crystal	space group	functional	remark	result	measured
TlSr2CaCu2O7(103) surface	P4/mmm	r2SCAN	-	work function φ 5.68 eV	-
CaSb2F8	C2/m	r²SCAN+rVV10	-	V/N 15.5 Å^3/atom	-
Cu2Ga2Te3Se	C2	r²SCAN+rVV10	-	computed E_gap 0.66 eV	-
NiMn2S4	Imma	r2SCAN	-	V/N 17.6 Å^3/atom	-
hexagonal CsNiF3	-	r²SCAN+DMFT at 600 K	-	magnetic-ion share of the DOS at whichever edge of that gap has the smaller share 79 %	-
ThOs2B2	Fddd	derived from the RPA on the volume (on r²SCAN's orbitals)	-	volumetric thorium density ρ_Th (RPA) 5.11 g/cm3	-
CaNb2O6	Pbcn	HSE06	-	computed E_gap 5.47 eV	-
Y3GaTe2	C2/m	r2SCAN	-	V/N 28.6 Å^3/atom	-
PdIrO4(10-2) surface	P2/m	r2SCAN	-	work function φ 6.22 eV	-
BaAl2O4	P6322	HSE06	-	computed E_gap 5.64 eV	BaAl2O4 (P63): band gap 5.8 eV (approximate)
LiMnH3	Pmmn	r2SCAN	-	volumetric mass density 3.04 g/cm3; decomposition energy (negative if stable) -11 meV per atom; atomisation energy per atom 2.59 eV per atom; DOS at the Fermi level 0.15 per eV per atom	-
RuGa2	P4/mmm	r2SCAN	-	net magnetization 0.00 μB/atom	-
Zn5In2Te8(112) surface	I-4m2	r²SCAN+rVV10	-	specific surface energy 0.41 J/m²	-
Cs3PSe4	Pnma	r2SCAN	-	bulk elastic modulus 14 GPa	-
HoCrO3	Pnma	HSE06	4f levels left out	computed E_gap 4.43 eV	optical gap 3.29 eV (from a Tauc plot for direct transitions, at an unstated temperature, by diffuse reflectance, on a powder)
ordered TiIn0.8Al0.2(110) surface	P4/mmm	r2SCAN	-	specific surface energy 1.28 J/m²	-
Gd3As2Te	P-3m1	r2SCAN	-	volumetric mass density 7.67 g/cm3; decomposition energy (negative if stable) -9 meV per atom; atomisation energy per atom 5.09 eV per atom; DOS at the Fermi level 0.30 per eV per atom	-
SbHPOBr3F6	Pnma	r²SCAN+rVV10	-	V/N 18.7 Å^3/atom	-
MAB phase Mn2AlB2	Cmmm	PBEsol+DMFT at 600 K with a fixed double counting	-	percentage of magnetic-ion-derived states at the poorer edge of the DMFT gap Eg, reported as 0 if Eg is zero or set by a wide band 0.00 %	-
BiSbTe3	R3m	the RPA on formation and cohesion (on r²SCAN's orbitals)	-	RPA cohesive energy 2.56 eV per atom; E_f (RPA) -0.177 eV per atom	-
Rb2KMg3H9	R-3m	r2SCAN	-	V/N 14.8 Å^3/atom	-
Ni3VTe4	P-3m1	r2SCAN	-	V/N 19.8 Å^3/atom	-
Zn2TeSe	P-4m2	HSE06+D3	-	V/N 24.8 Å^3/atom	-
Ca6NbO8	Fm-3m	PBEsol+DMFT at 600 K	-	percentage of magnetic-ion-derived states at the poorer edge of the DMFT gap Eg, reported as 0 if Eg is zero or set by a wide band 75 %	-
CaMnFeGe2(102) surface	P4/nmm	r2SCAN	-	work function φ 3.63 eV	-
Ag6CrF12(10-11) surface	R-3	r2SCAN	-	specific surface energy 0.38 J/m²	-
pyrochlore Er2V2O7	-	r2SCAN	4f moments left out	net magnetization 0.18 μB/atom	-
Fe3Co4Ga(112) surface	P4/mmm	r2SCAN	-	specific surface energy 2.51 J/m²	-
LiYAsH	P4/nmm	r²SCAN+rVV10	-	E_f -1.07 eV per atom	-
chalcopyrite LiGaTe2	I-42d	r2SCAN	-	r2SCAN-calculated ε_inf 6.63	-
Mg2Ni6B	Fm-3m	r2SCAN	the magnetic order is undecided	largest atom-resolved magnetic moment 0.12 Bohr magnetons; saturation magnetization 0.07 T; Fermi-level spin polarization magnitude 77 %; min(E_non-FM) − EFM 2 meV per magnetic atom	-
ZnBe2Te3	Cc	HSE06+D3	-	E_f -0.47 eV per atom	-